Computed values

Q: What does r²SCAN give for walstromite (BaCa2Si3O9)?
A: The formation energy from the elements is -3.27 eV/atom.

Task: estimate the r²SCAN result for Sc2Au2Pb (P4/mbm).
Answer: shear modulus G 38 GPa and Young's modulus 100 GPa

Q: What does diffusion Monte Carlo on cohesion (with LDA's fixed nodes, against r²SCAN) give for La2Be2O5 (C2/c)?
A: The cohesive energy correction ΔE_coh from diffusion quantum Monte Carlo is 0.07 eV/atom.

Q: What does r²SCAN+U give for LiAlVF6 (P-31c)?
A: The formation energy from the elements is -3.46 eV/atom.

Task: estimate the a test of r²SCAN+U's magnetic order (no splitting calculated) result for CsCoF3 (R-3m).
Answer: HSE06-calculated average altermagnetic (AM) splitting of opposite-spin bands 0.000 eV

Q: What does HSE06 give for HfVF8 (C2/c)?
A: The computed minimum direct energy gap is 4.03 eV.

Q: What does r²SCAN+U give for Fe2VO4 (Imma)?
A: The mean atomic volume is 10.8 Å^3/atom.

Task: estimate the r²SCAN result for LaPtIn4 (Cmcm).
Answer: mass per unit volume 9.10 g cm⁻³, decomposition energy ΔE_d (compound minus competing phases) -18 meV/atom, atomization energy per atom 3.90 eV/atom and DOS(E_F) 0.31 per eV per atom

Task: estimate the r²SCAN result for NaCaF3 (Im-3).
Answer: net magnetic moment μ 0.00 Bohr magnetons per atom

Task: estimate the r²SCAN result for Y4Mg5Al3 (P-6m2).
Answer: formation energy from the elements -0.27 eV/atom

Task: estimate the r²SCAN result for spinel ZnCo2O4.
Answer: formation energy from the elements -1.50 eV/atom

Task: estimate the r²SCAN+U result for NaZr2VF11 (C2/m).
Answer: largest site-resolved magnetic moment 2.27 μB, μ_0M_s 0.00 T and energy of the lowest non-ferromagnetic order relative to the ferromagnetic state -1 meV per magnetic atom

Task: estimate the an optimally tuned hybrid result for Ca2Al2(B2O5)(BO3)2 (P-1).
Answer: computed energy gap 9.07 eV

Q: What does r²SCAN give for CaPt3O6 (Cmmm)?
A: The mean atomic volume is 11.9 Å^3/atom.

Task: estimate the r²SCAN+rVV10 result for PaHfTe4 (P2/m) (remark: the magnetic order is undecided).
Answer: net magnetic moment μ 0.17 Bohr magnetons per atom

Task: estimate the r²SCAN+U result for NaMo2O4 (P-1).
Answer: formation energy from the elements -1.92 eV/atom

Task: estimate the r²SCAN+rVV10 result for Ni6SbN2 (P-31m).
Answer: mass per unit volume 7.42 g cm⁻³, decomposition energy ΔE_d (compound minus competing phases) 261 meV/atom, atomization energy per atom 4.46 eV/atom and DOS(E_F) 0.82 per eV per atom

Q: What does r²SCAN give for U3TiBi3Sb2 (P6_3/mcm)?
A: The largest site-resolved magnetic moment is 2.68 μB, the μ_0M_s is 0.14 T, the absolute DOS spin polarization at E_F is 7 % and the energy of the lowest non-ferromagnetic order relative to the ferromagnetic state is -24 meV per magnetic atom.

Q: What does DD-r²SCANH with spin-orbit coupling give for TlInF4 (Cmcm)?
A: The computed energy gap is 6.66 eV.

Task: estimate the r²SCAN+U result for Na2VO3 (Fddd).
Answer: formation energy from the elements -2.22 eV/atom

Q: What does r²SCAN give for AgRhP2S6 (P-31c)?
A: The formation energy from the elements is -0.35 eV/atom.

Q: What does r²SCAN+rVV10 give for NaLi2Sb (Fm-3m)?
A: The computed minimum direct energy gap is 2.45 eV.

Task: estimate the r²SCAN+rVV10 result for VCl4 (P2/m).
Answer: formation energy from the elements -1.46 eV/atom

Task: estimate the r²SCANh result for orthorhombic AgF2.
Answer: computed minimum direct energy gap 2.12 eV and mass per unit volume 5.83 g cm⁻³
In the lab, it shows a band gap of 2.2 eV (alpha-AgF2, ceramic, spectroscopic ellipsometry) and a density of 5.942 g/cm³ (293 K).

Task: estimate the r²SCAN result for Ag2ZnFe2S5 (Cc).
Answer: mean atomic volume 20.7 Å^3/atom

Q: What does r²SCAN+U+rVV10 give for Mn2CrCl6 (C2/m)?
A: The largest site-resolved magnetic moment is 4.44 μB, the μ_0M_s is 0.36 T and the energy of the lowest non-ferromagnetic order relative to the ferromagnetic state is -14.4 meV per magnetic atom.

Task: estimate the r²SCAN result for BaTiSe3 (Pnma).
Answer: mean atomic volume 26.0 Å^3/atom

Q: What does HSE06 give for Rb2Pt3O4 (Fmmm)?
A: The net magnetic moment μ is 0.00 Bohr magnetons per atom.

Task: estimate the r²SCAN result for Li2Ca (P4/mmm).
Answer: formation energy from the elements 0.05 eV/atom
In experiments on Li2Ca (P63/mmc), the formation enthalpy is -8.701 kJ/mol, or -0.03006 eV/atom (solution calorimetry in liquid Sn).

Task: estimate the r²SCAN result for Mg2Cd3S5 (R3m).
Answer: net magnetic moment μ 0.00 Bohr magnetons per atom

Q: What does r²SCAN+rVV10 give for ScZr2Br2Cl5 (P1)?
A: The mean atomic volume is 25.5 Å^3/atom.

Task: estimate the r²SCAN result for ScGa(BO3)2 (R-3).
Answer: net magnetic moment μ 0.00 Bohr magnetons per atom